Relaxed structures from a DFT study of Sn on Se's site in Sb2Se3 (Pnma)

They can include metastable forms and reference structures, such as a clean host or a free molecule. Learned potentials proposed many of the starting structures, and made any amorphous part.

A periodic cell (Sb24Se35Sn, charge +1, net moment 1 μB), relaxed in HSE06:
60
Lattice="0 0 -11.609 0 -11.9659 0 -12.0115 0 0" pbc="T T T"
Sb -4.282 -0.958 -11.293
Sb -4.269 -8.935 -11.228
Sb -4.238 -4.935 -11.215
Se -10.472 -8.968 -10.917
Se -10.468 -5 -10.939
Se -10.464 -1.016 -10.926
Se -6.645 -4.892 -10.186
Se -6.608 -1.008 -10.163
Se -6.57 -8.963 -10.038
Sb -11.614 -10.979 -9.598
Sb -11.653 -6.979 -9.599
Sb -11.64 -2.997 -9.606
Se -3.466 -10.985 -9.414
Se -3.512 -6.923 -9.386
Se -3.462 -2.988 -9.433
Sb -5.658 -10.872 -8.084
Se -9.497 -10.966 -7.971
Se -9.537 -6.965 -7.999
Se -9.528 -2.983 -8.002
Sb -5.598 -3.072 -7.934
Sb -5.606 -6.977 -7.801
Se -0.648 -8.948 -7.262
Se -0.671 -0.957 -7.28
Se -0.647 -4.947 -7.238
Se -4.453 -1.016 -6.584
Se -4.611 -9.007 -6.457
Se -4.471 -4.976 -6.431
Sb -10.32 -1.01 -6.255
Sb -10.316 -8.945 -6.212
Sb -10.302 -5.003 -6.218
Sb -1.743 -6.906 -5.355
Sb -1.741 -10.897 -5.338
Sb -1.721 -2.931 -5.315
Se -7.579 -7.063 -5.165
Se -7.531 -3.175 -5.17
Sn -7.899 -11.498 -4.557
Sb -5.784 -1.432 -4.362
Se -11.392 -10.943 -4.292
Se -11.396 -6.957 -4.316
Se -11.373 -2.952 -4.279
Sb -6.345 -5.125 -3.9
Sb -6.469 -8.986 -3.746
Se -2.512 -8.928 -3.555
Se -2.483 -4.944 -3.546
Se -2.454 -0.933 -3.528
Se -8.65 -0.759 -2.302
Se -8.584 -8.922 -2.172
Se -8.467 -5.036 -2.223
Sb -0.398 -8.915 -1.968
Sb -0.363 -4.926 -1.965
Sb -0.308 -0.93 -1.967
Se -5.315 -2.997 -1.495
Se -5.396 -10.926 -1.437
Se -5.393 -7.02 -1.444
Se -1.498 -10.909 -0.6
Se -1.531 -6.913 -0.614
Se -1.496 -2.932 -0.617
Sb -7.798 -10.99 -0.462
Sb -7.782 -6.96 -0.46
Sb -7.647 -3.052 -0.447

A periodic cell (Sb24Se35Sn), relaxed in HSE06 with forces of up to 0.11 eV/Å left:
60
Lattice="0 0 -11.609 0 -11.9659 0 -12.0115 0 0" pbc="T T T"
Sb -4.258 -8.913 -11.169
Sb -4.216 -4.942 -11.192
Sb -4.251 -0.968 -11.201
Se -10.484 -5.026 -10.967
Se -10.468 -1.036 -10.955
Se -10.476 -9.003 -10.936
Se -6.622 -4.864 -10.139
Se -6.577 -0.989 -10.082
Se -6.548 -8.953 -9.964
Sb -11.64 -11.01 -9.642
Sb -11.653 -7.008 -9.62
Sb -11.639 -3.019 -9.628
Se -3.451 -10.971 -9.339
Se -3.49 -6.901 -9.311
Se -3.436 -2.966 -9.347
Se -9.534 -10.987 -7.995
Sb -5.651 -10.889 -8.037
Se -9.543 -6.989 -8.023
Se -9.54 -3.012 -8.032
Sb -5.589 -3.021 -7.878
Sb -5.612 -6.961 -7.777
Se -0.671 -8.972 -7.292
Se -0.654 -4.974 -7.274
Se -0.723 -0.988 -7.313
Se -4.479 -0.998 -6.481
Se -4.594 -8.975 -6.432
Se -4.481 -4.96 -6.376
Sb -10.301 -5.01 -6.264
Sb -10.358 -0.996 -6.25
Sb -10.326 -8.995 -6.223
Sb -1.772 -10.939 -5.426
Sb -1.757 -6.944 -5.38
Sb -1.751 -2.953 -5.355
Se -7.572 -3.153 -5.151
Se -7.594 -7.062 -5.138
Sn -8.016 -11.278 -4.718
Se -11.415 -10.965 -4.377
Se -11.414 -6.98 -4.331
Se -11.412 -2.99 -4.297
Sb -5.995 -1.256 -4.277
Sb -6.342 -5.109 -3.935
Sb -6.353 -9.023 -3.825
Se -2.513 -8.964 -3.595
Se -2.5 -4.974 -3.567
Se -2.477 -0.953 -3.574
Se -8.538 -0.703 -2.374
Se -8.479 -8.908 -2.176
Se -8.437 -5.025 -2.168
Sb -0.413 -8.934 -2.002
Sb -0.376 -4.948 -2.015
Sb -0.349 -0.96 -2.006
Se -5.316 -10.907 -1.396
Se -5.254 -2.999 -1.428
Se -5.32 -6.962 -1.333
Se -1.513 -2.947 -0.654
Se -1.527 -10.933 -0.634
Se -1.533 -6.944 -0.64
Sb -7.753 -10.976 -0.526
Sb -7.737 -6.971 -0.436
Sb -7.583 -3.073 -0.397

A periodic cell (Sb24Se35Sn, charge -1, net moment 1 μB), relaxed in HSE06:
60
Lattice="0 0 -11.609 0 -11.9659 0 -12.0115 0 0" pbc="T T T"
Sb -4.278 -4.964 -11.156
Sb -4.249 -8.975 -11.11
Sb -4.252 -0.972 -11.099
Se -10.541 -9.032 -10.985
Se -10.519 -5.035 -10.99
Se -10.552 -1.035 -10.981
Se -6.597 -8.995 -10.036
Se -6.59 -4.983 -10
Se -6.602 -0.978 -10.027
Sb -11.753 -11.014 -9.633
Sb -11.649 -7.026 -9.617
Sb -11.665 -3.04 -9.622
Se -3.425 -10.968 -9.35
Se -3.45 -6.984 -9.322
Se -3.45 -2.969 -9.309
Se -9.591 -10.995 -8.091
Se -9.511 -7.005 -8.07
Se -9.525 -3.028 -8.077
Sb -5.647 -10.931 -7.771
Sb -5.573 -6.942 -7.789
Sb -5.584 -2.977 -7.79
Se -0.677 -8.982 -7.322
Se -0.638 -4.998 -7.308
Se -0.684 -1.006 -7.335
Se -4.474 -8.952 -6.407
Se -4.47 -4.959 -6.382
Se -4.518 -0.955 -6.376
Sb -10.289 -9.046 -6.279
Sb -10.285 -5.023 -6.292
Sb -10.309 -1.008 -6.295
Sb -1.728 -10.952 -5.437
Sb -1.723 -6.984 -5.4
Sb -1.736 -2.973 -5.38
Sn -7.729 -10.993 -5.319
Se -7.593 -3.085 -5.151
Se -7.568 -6.993 -5.136
Se -11.339 -10.989 -4.418
Se -11.372 -6.993 -4.364
Se -11.376 -3.004 -4.367
Sb -6.373 -1.109 -3.88
Sb -6.32 -8.944 -3.846
Sb -6.417 -5.027 -3.833
Se -2.469 -8.98 -3.627
Se -2.485 -4.981 -3.609
Se -2.473 -0.981 -3.621
Se -8.44 -8.975 -2.19
Se -8.465 -1.022 -2.184
Se -8.485 -4.999 -2.144
Sb -0.361 -8.943 -2.021
Sb -0.368 -4.959 -2.035
Sb -0.364 -0.979 -2.021
Se -5.332 -10.974 -1.415
Se -5.346 -6.934 -1.34
Se -5.355 -3.027 -1.35
Se -1.543 -10.94 -0.7
Se -1.529 -6.959 -0.688
Se -1.534 -2.957 -0.686
Sb -7.702 -10.992 -0.436
Sb -7.714 -7.011 -0.364
Sb -7.722 -3.01 -0.371

A periodic cell (Sb24Se35Sn, charge -2), relaxed in HSE06:
60
Lattice="0 0 -11.609 0 -11.9659 0 -12.0115 0 0" pbc="T T T"
Sb -4.313 -4.964 -11.223
Se -10.55 -9.02 -10.99
Sb -4.204 -9.044 -11.033
Se -10.527 -5.025 -11.003
Se -10.563 -1.021 -10.981
Sb -4.203 -0.897 -11.033
Se -6.603 -0.985 -10.052
Se -6.601 -8.998 -10.042
Se -6.574 -4.969 -9.988
Sb -11.818 -11.001 -9.674
Sb -11.647 -7.01 -9.626
Sb -11.665 -3.039 -9.633
Se -3.303 -10.969 -9.391
Se -3.423 -6.99 -9.331
Se -3.43 -2.953 -9.326
Se -9.637 -10.989 -8.107
Se -9.514 -6.999 -8.09
Se -9.53 -3.014 -8.095
Sb -5.546 -6.946 -7.803
Sb -5.554 -2.973 -7.803
Sb -5.832 -10.93 -7.513
Se -0.684 -0.988 -7.353
Se -0.678 -8.98 -7.333
Se -0.626 -4.989 -7.335
Se -4.487 -8.932 -6.359
Se -4.464 -4.955 -6.39
Se -4.498 -0.959 -6.364
Sb -10.259 -9.089 -6.256
Sb -10.275 -5.028 -6.314
Sb -10.293 -0.978 -6.29
Sb -1.737 -10.933 -5.513
Sb -1.725 -6.983 -5.416
Sb -1.739 -2.958 -5.385
Sn -7.763 -10.981 -5.302
Se -7.6 -3.08 -5.158
Se -7.594 -6.976 -5.145
Se -11.344 -10.981 -4.467
Se -11.376 -6.97 -4.381
Se -11.381 -3.003 -4.38
Sb -6.403 -1.099 -3.886
Sb -6.391 -8.929 -3.832
Sb -6.468 -5.02 -3.771
Se -2.436 -8.969 -3.646
Se -2.485 -4.97 -3.614
Se -2.447 -0.967 -3.638
Se -8.481 -1.022 -2.173
Se -8.468 -8.959 -2.141
Se -8.537 -5 -2.131
Sb -0.324 -8.914 -2.041
Sb -0.363 -4.946 -2.049
Sb -0.336 -0.983 -2.041
Se -5.328 -10.966 -1.418
Se -5.359 -6.931 -1.359
Se -5.363 -3.038 -1.388
Se -1.505 -10.923 -0.754
Se -1.531 -6.95 -0.72
Se -1.537 -2.938 -0.713
Sb -7.678 -11.011 -0.412
Sb -7.71 -2.995 -0.372
Sb -7.693 -7.048 -0.32

A periodic cell (Sb24Se35Sn, charge +4), relaxed in DD-RSH-CAM:
60
Lattice="0 0 -11.609 0 -11.9659 0 -12.0115 0 0" pbc="T T T"
Sb -4.185 -9.009 -11.201
Sb -4.188 -0.98 -11.195
Se -10.436 -8.965 -11.032
Se -10.4 -5.009 -11
Sb -4.039 -5.003 -10.964
Se -10.426 -1.04 -11.038
Se -6.657 -5.023 -10.346
Se -6.597 -8.949 -10.195
Se -6.588 -1.068 -10.177
Sb -11.568 -10.983 -9.698
Sb -11.639 -6.988 -9.705
Sb -11.624 -3.002 -9.722
Se -3.454 -10.979 -9.422
Se -3.503 -6.988 -9.312
Se -3.489 -3.032 -9.313
Se -9.425 -10.963 -8.105
Se -9.484 -6.949 -8.059
Se -9.466 -3.004 -8.075
Sb -5.626 -10.974 -7.968
Sb -5.682 -6.997 -7.62
Sb -5.677 -2.961 -7.644
Se -0.661 -8.981 -7.34
Se -0.62 -4.955 -7.287
Se -0.658 -0.929 -7.33
Se -4.495 -9.043 -6.486
Sb -10.265 -1.093 -6.464
Se -4.514 -0.924 -6.48
Sb -10.282 -8.858 -6.434
Se -4.441 -4.975 -6.412
Sb -10.325 -4.981 -6.147
Sb -1.763 -10.922 -5.447
Sb -1.728 -6.909 -5.4
Sb -1.725 -2.971 -5.397
Se -7.425 -7.061 -5.161
Se -7.418 -3.013 -5.159
Se -11.361 -6.983 -4.375
Se -11.366 -2.952 -4.364
Sn -8.846 -11.004 -4.32
Se -11.508 -10.933 -4.053
Sb -6.3 -5.033 -3.898
Se -2.509 -8.93 -3.613
Se -2.477 -4.956 -3.598
Se -2.514 -0.971 -3.609
Sb -6.205 -8.808 -3.523
Sb -6.214 -1.257 -3.521
Se -8.543 -9.079 -2.324
Se -8.488 -5.027 -2.296
Se -8.549 -0.944 -2.328
Sb -0.408 -8.891 -1.966
Sb -0.356 -4.935 -2.018
Sb -0.407 -0.975 -1.985
Se -5.375 -7.076 -1.69
Se -5.374 -2.962 -1.678
Se -5.33 -10.995 -1.422
Se -1.515 -10.907 -0.614
Se -1.539 -6.857 -0.586
Se -1.531 -3.005 -0.595
Sb -7.715 -6.91 -0.457
Sb -7.709 -3.16 -0.449
Sb -7.663 -10.997 -0.253

A periodic cell (Sb24Se35Sn, charge +3, net moment 1 μB), relaxed in DD-RSH-CAM:
60
Lattice="0 0 -11.609 0 -11.9659 0 -12.0115 0 0" pbc="T T T"
Sb -4.18 -8.984 -11.18
Sb -4.192 -1.023 -11.203
Se -10.431 -8.98 -11.034
Se -10.409 -5.016 -10.998
Sb -4.063 -4.988 -11.036
Se -10.427 -1.031 -11.029
Se -6.648 -5.038 -10.309
Se -6.599 -8.969 -10.189
Se -6.59 -1.052 -10.169
Sb -11.577 -10.984 -9.696
Sb -11.632 -7.002 -9.701
Sb -11.622 -3 -9.709
Se -3.444 -10.988 -9.42
Se -3.529 -6.978 -9.327
Se -3.513 -3.035 -9.333
Se -9.46 -10.964 -8.066
Se -9.495 -2.989 -8.051
Sb -5.605 -10.977 -7.965
Se -9.51 -6.976 -8.033
Sb -5.704 -6.989 -7.622
Sb -5.705 -2.977 -7.638
Se -0.692 -8.976 -7.328
Se -0.629 -4.959 -7.296
Se -0.688 -0.938 -7.329
Se -4.501 -9.029 -6.484
Se -4.515 -0.95 -6.477
Sb -10.324 -8.913 -6.355
Se -4.442 -4.973 -6.427
Sb -10.313 -1.062 -6.389
Sb -10.31 -4.99 -6.197
Sb -1.827 -10.912 -5.435
Sb -1.737 -6.902 -5.412
Sb -1.735 -2.963 -5.404
Se -7.423 -2.986 -5.162
Se -7.404 -7.055 -5.139
Se -11.385 -6.979 -4.363
Se -11.383 -2.955 -4.357
Sn -8.642 -11.034 -4.286
Se -11.492 -10.93 -4.23
Sb -6.301 -5.002 -3.867
Se -2.549 -8.916 -3.612
Se -2.487 -4.951 -3.594
Sb -6.209 -1.153 -3.587
Se -2.544 -0.979 -3.608
Sb -6.157 -8.834 -3.523
Se -8.506 -9.074 -2.332
Se -8.472 -5.02 -2.274
Se -8.525 -0.972 -2.317
Sb -0.42 -8.926 -2.025
Sb -0.36 -4.94 -2.025
Sb -0.412 -0.949 -2.04
Se -5.34 -7.037 -1.64
Se -5.333 -2.995 -1.602
Se -5.334 -10.994 -1.445
Se -1.522 -10.915 -0.631
Se -1.523 -6.885 -0.612
Se -1.507 -2.975 -0.619
Sb -7.681 -6.909 -0.44
Sb -7.656 -3.152 -0.425
Sb -7.663 -11.004 -0.279

A periodic cell (Sb24Se35Sn, charge +2), relaxed in DD-RSH-CAM:
60
Lattice="0 0 -11.609 0 -11.9659 0 -12.0115 0 0" pbc="T T T"
Sb -4.258 -9.129 -11.253
Sb -4.318 -1.099 -11.325
Sb -4.186 -5.085 -11.115
Se -10.427 -8.906 -10.95
Se -10.441 -4.941 -10.956
Se -10.51 -0.955 -10.932
Se -6.645 -5.125 -10.275
Se -6.636 -1.091 -10.158
Se -6.604 -9.016 -10.145
Sb -11.595 -6.919 -9.616
Se -3.485 -11.039 -9.463
Sb -11.571 -10.861 -9.511
Se -3.476 -3.125 -9.46
Sb -11.646 -2.976 -9.524
Se -3.471 -7.061 -9.397
Se -9.412 -10.896 -7.978
Sb -5.652 -10.905 -8.044
Se -9.48 -6.89 -8
Se -9.489 -2.908 -8.028
Sb -5.635 -3.105 -7.883
Sb -5.59 -7.029 -7.799
Se -0.585 -8.865 -7.277
Se -0.583 -4.88 -7.25
Se -0.594 -0.896 -7.308
Se -4.337 -1.08 -6.734
Se -4.525 -9.069 -6.484
Se -4.464 -5.012 -6.44
Sb -10.255 -8.85 -6.19
Sb -10.221 -4.891 -6.211
Sb -10.264 -0.913 -6.217
Sb -1.699 -10.767 -5.397
Sb -1.7 -6.814 -5.317
Se -7.412 -3.004 -5.278
Sb -1.628 -2.863 -5.34
Se -7.496 -7.052 -5.171
Se -11.361 -10.886 -4.318
Se -11.331 -6.886 -4.305
Se -11.289 -2.889 -4.281
Sn -7.322 -0.334 -4.321
Sb -4.904 -1.936 -4.207
Sb -6.364 -5.037 -3.879
Sb -6.394 -8.869 -3.588
Se -2.473 -8.857 -3.564
Se -2.394 -0.818 -3.573
Se -2.435 -4.869 -3.546
Se -8.624 -9.1 -2.273
Se -8.547 -5.023 -2.298
Se -8.659 -1.012 -2.16
Sb -0.337 -8.863 -1.965
Sb -0.295 -4.868 -1.967
Se -5.463 -7.155 -1.723
Sb -0.205 -0.881 -1.701
Se -5.416 -11.054 -1.479
Se -5.391 -3.076 -1.501
Se -1.496 -10.823 -0.554
Se -1.478 -6.859 -0.629
Se -1.515 -2.889 -0.61
Sb -7.826 -6.999 -0.532
Sb -7.785 -3.07 -0.481
Sb -7.779 -11.058 -0.38

A periodic cell (Sb24Se35Sn, charge +1, net moment 1 μB), relaxed in DD-RSH-CAM with forces of up to 0.12 eV/Å left:
60
Lattice="0 0 -11.609 0 -11.9659 0 -12.0115 0 0" pbc="T T T"
Sb -4.275 -0.961 -11.3
Sb -4.26 -8.935 -11.233
Sb -4.227 -4.933 -11.216
Se -10.476 -8.974 -10.924
Se -10.469 -4.999 -10.943
Se -10.466 -1.02 -10.937
Se -6.642 -4.898 -10.18
Se -6.606 -1.007 -10.151
Se -6.574 -8.951 -10.042
Sb -11.626 -10.986 -9.598
Sb -11.669 -6.982 -9.606
Sb -11.656 -2.994 -9.609
Se -3.459 -10.988 -9.417
Se -3.512 -6.927 -9.384
Se -3.461 -2.982 -9.427
Sb -5.655 -10.881 -8.084
Se -9.489 -10.967 -7.971
Se -9.541 -6.962 -8.006
Se -9.521 -2.991 -8.011
Sb -5.607 -3.069 -7.93
Sb -5.61 -6.983 -7.791
Se -0.655 -8.949 -7.269
Se -0.697 -0.953 -7.295
Se -0.649 -4.947 -7.245
Se -4.446 -1.007 -6.582
Se -4.61 -9.018 -6.443
Se -4.468 -4.974 -6.422
Sb -10.334 -1.013 -6.266
Sb -10.313 -8.945 -6.214
Sb -10.296 -5.002 -6.216
Sb -1.748 -6.908 -5.354
Sb -1.742 -10.899 -5.333
Sb -1.721 -2.93 -5.314
Se -7.578 -7.064 -5.182
Se -7.529 -3.172 -5.172
Sn -7.915 -11.493 -4.576
Se -11.382 -10.945 -4.286
Se -11.393 -6.958 -4.306
Se -11.364 -2.952 -4.265
Sb -5.779 -1.434 -4.346
Sb -6.335 -5.13 -3.91
Sb -6.458 -8.981 -3.747
Se -2.517 -8.926 -3.548
Se -2.481 -4.943 -3.54
Se -2.458 -0.936 -3.519
Se -8.654 -0.765 -2.303
Se -8.59 -8.932 -2.178
Se -8.469 -5.022 -2.231
Sb -0.384 -8.919 -1.967
Sb -0.348 -4.925 -1.959
Sb -0.291 -0.927 -1.967
Se -5.32 -3.004 -1.5
Se -5.4 -10.922 -1.446
Se -5.388 -7.006 -1.445
Se -1.491 -10.909 -0.587
Se -1.529 -6.917 -0.609
Se -1.49 -2.928 -0.609
Sb -7.788 -6.958 -0.464
Sb -7.664 -3.036 -0.452
Sb -7.8 -10.987 -0.447

A periodic cell (Sb24Se35Sn), relaxed in DD-RSH-CAM:
60
Lattice="0 0 -11.609 0 -11.9659 0 -12.0115 0 0" pbc="T T T"
Sb -4.243 -8.913 -11.17
Sb -4.213 -4.944 -11.194
Sb -4.234 -0.975 -11.203
Se -10.486 -5.031 -10.975
Se -10.464 -1.041 -10.965
Se -10.476 -9.002 -10.947
Se -6.618 -4.873 -10.126
Se -6.572 -0.991 -10.078
Se -6.553 -8.951 -9.979
Sb -11.649 -11.012 -9.652
Sb -11.672 -7.008 -9.626
Sb -11.655 -3.022 -9.636
Se -3.439 -10.97 -9.341
Se -3.484 -6.908 -9.308
Se -3.429 -2.972 -9.34
Se -9.527 -10.987 -7.999
Sb -5.645 -10.906 -8.026
Se -9.545 -6.989 -8.029
Se -9.538 -3.013 -8.04
Sb -5.596 -3.017 -7.873
Sb -5.619 -6.964 -7.778
Se -0.681 -8.968 -7.296
Se -0.662 -4.97 -7.279
Se -0.737 -0.986 -7.32
Se -4.49 -0.991 -6.461
Se -4.593 -8.978 -6.418
Se -4.485 -4.962 -6.366
Sb -10.3 -5.008 -6.267
Sb -10.361 -1.001 -6.261
Sb -10.324 -8.994 -6.231
Sb -1.781 -10.936 -5.423
Sb -1.762 -6.94 -5.38
Sb -1.76 -2.954 -5.354
Se -7.574 -3.153 -5.162
Se -7.593 -7.064 -5.146
Sn -8.043 -11.258 -4.719
Se -11.414 -10.969 -4.37
Se -11.41 -6.981 -4.326
Se -11.41 -2.986 -4.292
Sb -6.021 -1.254 -4.246
Sb -6.333 -5.108 -3.944
Sb -6.332 -9.012 -3.824
Se -2.519 -8.958 -3.591
Se -2.507 -4.972 -3.558
Se -2.485 -0.954 -3.568
Se -8.514 -0.74 -2.362
Se -8.473 -8.909 -2.18
Se -8.442 -5.019 -2.182
Sb -0.4 -8.933 -2.006
Sb -0.361 -4.945 -2.019
Sb -0.337 -0.959 -2.011
Se -5.312 -10.911 -1.398
Se -5.249 -2.999 -1.435
Se -5.321 -6.957 -1.345
Se -1.518 -10.93 -0.622
Se -1.528 -6.939 -0.635
Se -1.505 -2.944 -0.644
Sb -7.748 -10.97 -0.506
Sb -7.739 -6.958 -0.428
Sb -7.597 -3.067 -0.414

A periodic cell (Sb24Se35Sn, charge -1, net moment 1 μB), relaxed in DD-RSH-CAM:
60
Lattice="0 0 -11.609 0 -11.9659 0 -12.0115 0 0" pbc="T T T"
Sb -4.271 -4.964 -11.157
Sb -4.243 -8.975 -11.114
Sb -4.245 -0.975 -11.103
Se -10.535 -9.033 -10.994
Se -10.516 -5.038 -10.997
Se -10.549 -1.035 -10.988
Se -6.597 -8.993 -10.025
Se -6.59 -4.983 -9.991
Se -6.603 -0.978 -10.015
Sb -11.766 -11.014 -9.643
Sb -11.66 -7.028 -9.628
Sb -11.677 -3.04 -9.633
Se -3.414 -10.969 -9.349
Se -3.449 -6.984 -9.314
Se -3.449 -2.969 -9.3
Se -9.596 -10.995 -8.095
Se -9.512 -7.004 -8.077
Se -9.528 -3.029 -8.084
Sb -5.649 -10.93 -7.773
Sb -5.583 -6.939 -7.781
Sb -5.594 -2.979 -7.782
Se -0.679 -8.983 -7.336
Se -0.636 -4.998 -7.32
Se -0.687 -1.007 -7.35
Se -4.472 -8.951 -6.4
Se -4.466 -4.959 -6.371
Se -4.52 -0.953 -6.366
Sb -10.286 -9.042 -6.275
Sb -10.279 -5.023 -6.287
Sb -10.306 -1.01 -6.292
Sb -1.731 -10.953 -5.441
Sb -1.728 -6.985 -5.405
Sb -1.741 -2.973 -5.384
Sn -7.737 -10.993 -5.323
Se -7.593 -3.087 -5.159
Se -7.569 -6.994 -5.142
Se -11.336 -10.989 -4.407
Se -11.373 -6.993 -4.352
Se -11.378 -3.005 -4.355
Sb -6.364 -1.114 -3.883
Sb -6.306 -8.94 -3.849
Sb -6.406 -5.028 -3.84
Se -2.466 -8.981 -3.621
Se -2.48 -4.982 -3.601
Se -2.47 -0.98 -3.614
Se -8.445 -8.976 -2.2
Se -8.489 -4.998 -2.153
Se -8.471 -1.02 -2.191
Sb -0.35 -8.942 -2.01
Sb -0.357 -4.958 -2.023
Sb -0.353 -0.978 -2.01
Se -5.332 -10.974 -1.423
Se -5.355 -3.027 -1.359
Se -5.347 -6.934 -1.348
Se -1.546 -10.939 -0.695
Se -1.531 -6.957 -0.68
Se -1.537 -2.955 -0.679
Sb -7.709 -10.991 -0.432
Sb -7.722 -7.01 -0.363
Sb -7.728 -3.01 -0.368

A periodic cell (Sb24Se35Sn, charge -2), relaxed in DD-RSH-CAM with forces of up to 0.11 eV/Å left:
60
Lattice="0 0 -11.609 0 -11.9659 0 -12.0115 0 0" pbc="T T T"
Sb -4.295 -4.961 -11.211
Sb -4.203 -9.031 -11.05
Se -10.552 -9.025 -11.002
Se -10.526 -5.027 -11.009
Se -10.567 -1.014 -10.989
Sb -4.2 -0.912 -11.047
Se -6.596 -9 -10.021
Se -6.574 -4.971 -9.984
Se -6.6 -0.981 -10.034
Sb -11.844 -11.001 -9.67
Sb -11.657 -7.017 -9.629
Sb -11.677 -3.035 -9.638
Se -3.308 -10.971 -9.382
Se -3.431 -6.985 -9.323
Se -3.435 -2.959 -9.314
Se -9.635 -10.987 -8.122
Se -9.51 -6.998 -8.095
Se -9.527 -3.018 -8.101
Sb -5.563 -6.943 -7.789
Sb -5.57 -2.979 -7.79
Sb -5.812 -10.93 -7.555
Se -0.7 -0.991 -7.362
Se -0.691 -8.975 -7.345
Se -0.627 -4.99 -7.345
Se -4.481 -8.932 -6.364
Se -4.459 -4.956 -6.378
Se -4.496 -0.961 -6.364
Sb -10.258 -9.084 -6.265
Sb -10.272 -5.026 -6.308
Sb -10.292 -0.975 -6.3
Sb -1.738 -10.933 -5.507
Sb -1.728 -6.984 -5.414
Sb -1.742 -2.961 -5.387
Sn -7.769 -10.98 -5.327
Se -7.59 -6.977 -5.152
Se -7.597 -3.087 -5.165
Se -11.337 -10.984 -4.454
Se -11.371 -6.971 -4.369
Se -11.377 -3 -4.368
Sb -6.39 -1.101 -3.9
Sb -6.371 -8.929 -3.841
Sb -6.447 -5.024 -3.78
Se -2.436 -8.968 -3.638
Se -2.484 -4.972 -3.606
Se -2.443 -0.967 -3.634
Se -8.469 -8.963 -2.156
Se -8.477 -1.015 -2.181
Se -8.526 -5.002 -2.138
Sb -0.309 -8.912 -2.028
Sb -0.352 -4.945 -2.037
Sb -0.324 -0.98 -2.027
Se -5.335 -10.969 -1.423
Se -5.363 -6.933 -1.361
Se -5.374 -3.034 -1.392
Se -1.503 -10.919 -0.738
Se -1.53 -6.95 -0.703
Se -1.536 -2.937 -0.697
Sb -7.692 -11.004 -0.406
Sb -7.726 -2.996 -0.364
Sb -7.707 -7.046 -0.317
